r2SCAN predicts that MnB (Cmcm) (+3% biaxial strain in the (001) plane) has a magnetic moment per atom of 1.1 μB/atom. In experiments on unstrained MnB (Cmcm), the saturation moment per atom is 0.77 μB (10 K, vibrating-sample magnetometry).

HSE06 predicts that hexagonal Cd12MgGd3 (P-6m2, hexagonal) has a magnetic moment per atom of 1.4 μB/atom.

r2SCAN predicts that tetragonal InPt6Co (P4/mmm, tetragonal) (-0.5% (001) biaxial strain) (remark: not the ground state) has a magnetic moment per atom of 0.4 μB/atom.

PBEsol predicts that orthorhombic RhVTa5Sb (Pmm2, orthorhombic) has a magnetic moment per atom of 0.0 μB/atom.

LDA gives hexagonal VSe (vanadium(II) selenide) (P63/mmc, hexagonal) (+1.2% (10-10) biaxial strain) (remark: not the ground state) a magnetic moment per atom of 1.3 μB/atom.

r2SCAN gives TiNiCo6 (I4/mmm) (remark: doubtful) a magnetic moment per atom of 1.2 μB/atom.

HSE06 gives Sr3CuTiO6 (C2/c) a magnetic moment per atom of 0.1 μB/atom.

r2SCAN gives monoclinic NiCo2Ru (Cm, monoclinic) a magnetic moment per atom of 1.3 μB/atom.

vdW-DF-C09 gives monoclinic CoAuNa2O4 (Pm, monoclinic) (at p = 2 GPa) a magnetic moment per atom of 0.0 μB/atom.

r2SCAN gives Rb2LiNiF6 (Fm-3m) (spins alternating (001) planes) a magnetic moment per atom of 0.0 μB/atom.

PBEsol gives monoclinic Pd2NiFe9Mn3 (Cm, monoclinic) (at the lattice parameters of Mn3Fe9Co2Ni) (remark: doubtful) a magnetic moment per atom of 0.1 μB/atom.

PBEsol gives Sr2CoWO6 (Fm-3m) a magnetic moment per atom of 0.3 μB/atom.

r2SCAN gives orthorhombic Ir3FeHf2 (Cmmm, orthorhombic) a magnetic moment per atom of 0.4 μB/atom.

TASK predicts that tetragonal Mn2YC2 (I4/mmm, tetragonal) (ferromagnetic (110) sheets with alternating magnetization) has a magnetic moment per atom of 0.0 μB/atom.

PBEsol gives trigonal Cu7Ni5 (P3m1, trigonal) (at p = 4.5 GPa) a magnetic moment per atom of 0.1 μB/atom.

PBEsol predicts that Cr2P (Pnma) has a magnetic moment per atom of 0.3 μB/atom.

r2SCAN predicts that rhombohedral NbMnO3 (R-3, rhombohedral) has a magnetic moment per atom of 0.8 μB/atom.

r2SCAN+rVV10 gives hexagonal Fe6PtCo (P-6m2, hexagonal) (remark: not the ground state) a magnetic moment per atom of 2.4 μB/atom.

r2SCAN gives tetragonal ZnCr (P4/nmm, tetragonal) (90° spiral spin structure) a magnetic moment per atom of 0.0 μB/atom.

PBEsol gives FeAg9Zn2 (P4/mmm) (on the lattice of FePd9Zn2) a magnetic moment per atom of 0.3 μB/atom.

HSE06 gives trigonal Fe2Ba3GeO9 (P-3m1, trigonal) (at the lattice parameters of Ba3Fe2SnO9) a magnetic moment per atom of 0.5 μB/atom.

HSE06 gives tetragonal SnPt14Mn (P4/mmm, tetragonal) a magnetic moment per atom of 0.5 μB/atom.

SCAN+rVV10 predicts that tetragonal FeSbO4 (ferric antimonate) (I41md, tetragonal) (remark: doubtful: a missing or small moment may come from starting with too little spin, or none) has a magnetic moment per atom of 0.5 μB/atom.

PBEsol gives spinel magnesium ferrite (remark: not the ground state; doubtful) a magnetic moment per atom of 1.2 μB/atom. Experiment gives it a saturation moment per atom of 0.157 μB (spinel, 0 K).